Simulation summary

Task: estimate the SevenNet-0 (machine-learned potential) result for Co1 Ni1 [R-3m, #166].
Answer: volume 10.8 Å³/atom

Task: estimate the GGA-PBE result for Hf1 Pb1 S3 [Pnma, #62].
Answer: volume 24.8 Å³/atom
In the lab, it shows a volume of 23.40 Å³/atom (diffraction).

Q: What does GGA-PBE give for In2GaAl3P6 [Cm]?
A: The volume is 22.6 Å³/atom.

Q: What does GGA-PBEsol give for Al1 B5 N8 Sc2 [Cm, #8]?
A: The volume is 8.8 Å³/atom.